DFT results

| compound | space group | case | theory | theoretical direct gap Eg,dir [eV] | experiment |
|---|---|---|---|---|---|
| fluorite-type SrCl2 | - | - | LDA (VWN) | 5.139 | band gap 7.5 eV (Cl K and L2) |
| AlBP2 | P3m1, no. 156 | ε = +3% along [1-100], all other strain components zero | HSE | 1.775 | - |
| cubic InP | F-43m, no. 216 | at a pressure of 1 GPa | vdW-DF-cx | 0.666 | InP (F-43m) at ambient pressure: band gap 1.42 eV |
| marcasite-type FeSe2 | - | [001] axis strained uniaxially by +2% | GGA-PBEsol | 0.926 | - |
| CdZnSe2 | P3m1, no. 156 | using the MgZnSe2 cell parameters | HSE03 | 1.737 | unstrained CdZnSe2 (alloy, F-43m): band gap 2.1 eV (experimental value quoted from Adachi's 2009 compilation) |
| wurtzite ZnSe | - | - | HSE06@PBE | 2.428 | band gap 2.8 eV (wurtzite, 0 K, direct) |
| Ca2PI | R-3m, no. 166 | - | HSE06@PBE | 2.775 | - |
| Cs2SeCl6 | Fm-3m, no. 225 | - | GGA-PBEsol | 2.792 | - |
| zinc-blende ZnO | - | - | HSEsol | 2.285 | band gap 3.27 eV (zinc blende) |
| zinc-blende ZnS | F-43m, no. 216 | +1.6% (001) biaxial strain | HSE06@PBE | 3.275 | unstrained ZnS (zinc blende, F-43m): band gap 3.7 eV |
| w-AlN | - | +1.2% (0001) biaxial strain | GGA-PBEsol | 3.817 | unstrained AlN (P63mc): band gap 6.1 eV (direct) |
| Sr2ZnN2 | I4/mmm, no. 139 | using the Ca2ZnN2 cell parameters | TPSS | 0.714 | - |
| CuPt-ordered In2PAs | R3m, no. 160 | - | LAK | 1.017 | - |
| HgF2 | Fm-3m, no. 225 | at a pressure of 6 GPa | GW (G₀W₀@PBE) | 2.606 | - |
| SrHgO2 | R-3m, no. 166 | +0.75% (0001) biaxial strain | GGA-PBE | 2.967 | - |
| sinoite (Si2N2O) | - | at a pressure of 4 GPa | HSE06@PBE | 6.806 | - |
| rhombohedral LiNbO3 | R3c, no. 161 | - | GGA-PBE | 3.656 | smallest direct gap 4.0 eV (single crystal, 298 K, direct transition) |
| antifluorite Na2Se | - | - | GGA-PBEsol | 1.987 | - |
| ScAl2N3 | I-4m2, no. 119 | - | LDA | 2.389 | - |
| Ga2AlP2As | Cm | - | HSE06@PBE | 2.346 | - |
| half-Heusler LiAlSi | - | at a pressure of 2.5 GPa | r²SCAN | 1.959 | - |
| Rb3Sb | Fm-3m, no. 225 | using the K3Sb cell parameters | HSE06@PBE | 1.964 | Rb3Sb (cubic, Li3Bi type, Fm-3m): band gap 1.0 eV (p-type) |
| YAlN2 | P3m1, no. 156 | - | HSE06@PBE | 3.593 | - |
| CaCN2 | R-3m, no. 166 | - | HSE06@PBE | 5.608 | - |
| rock-salt CaSe | Fm-3m, no. 225 | -1% (001) biaxial strain | r2SCAN+rVV10 | 3.361 | unstrained CaSe (NaCl type, Fm-3m): smallest direct gap 4.9 eV (single crystal, 2 K, direct gap at X point) |
| CaAl2Si2-type BaMg2As2 | P-3m1, no. 164 | - | PBE0@PBE | 2.896 | - |
| BeSO4 | I-4 | +1.2% biaxial strain in the (001) plane | HSE06@PBE | 9.133 | - |
| Be2C | Fm-3m, no. 225 | - | GGA-PBE | 4.244 | - |
| magnesite (MgCO3) | R-3c, no. 167 | - | mBJ | 7.726 | - |
| MgGeN2 | R-3m, no. 166 | ε = +1.6% along [0001], all other strain components zero | r²SCAN | 3.328 | MgGeN2 (Pna21): band gap 4.28 eV (film, optical transmittance) |
| GaBP2 | R3m, no. 160 | - | GGA-PBE | 1.147 | - |
| CuAu-I ordered InGaAs2 | P-4m2, no. 115 | - | HSE03 | 0.541 | Ga0.5In0.5As (alloy, F-43m): band gap 0.81 eV |